DFT results

Calculations on the (001) surface of CoCu5 in P2/m (12.4 Å film) with PBEsol yield a work function of 4.96 eV.
With r2SCAN, we obtain for monoclinic NbNiO4 in P2/c a volume of 10.3 Å³/atom.
With HSE06, we obtain for a (11-20) film of KCaCO3F (about 8 Å thick) a theoretical smallest direct gap of 5.481 eV.
With PBE, we obtain for a neutral niobium vacancy (5-fold site) in monoclinic CN3Nb3SiZr2 in Cm (30-atom host supercell, chemical potentials taken from the elemental phases) (remark: doubtful: it includes the strain energy of another functional's geometry) a formation energy of 1.18 eV.
With PBEsol, we obtain for a (010)-oriented monoclinic O2SnSr surface in P2_1/m (4.4 Å thick) an electron affinity of 2.35 eV.
Experiment gives GeLi4O4 (Cmcm) a volume of 9.60 Å³/atom (diffraction). Calculations on orthorhombic GeLi4O4 in Cmcm with rigid-ion Morse (force field) yield a volume of 9.8 Å³/atom.
Calculations on a (111)-oriented cubic PdTe2 surface in Pa-3 (7.6 Å thick) with PBEsol yield a work function of 4.84 eV.
With r2SCAN, we obtain for cadmium substituting for copper in cubic Cu2O in Pn-3m (1-in-16 replacement) (remark: doubtful) a net spin moment of the cell of 0.281 μB and a largest spin moment on one atom of 0.019 μB.
With PBEsol+D3(BJ), we obtain for a (101)-oriented tetragonal CuO surface in P4_2/mmc (5.1 Å thick) a density of states within about 0.2 eV of the Fermi level of 0.720 states/eV per atom.
Calculations on TlBiSeTe in R3m with PBE yield a theoretical widest gap near the Fermi level of 0.230 eV and a theoretical gap between filled and empty levels of 0.230 eV.
With HSE06, we obtain for a (100)-oriented tetragonal AsBeLi surface in P4/nmm (7.5 Å thick) an ionization potential of 4.47 eV.
With PBE, we obtain for the (11-20) surface of Ta2Nb2CN3 in P3m1 (4.5 Å film) a work function of 4.03 eV.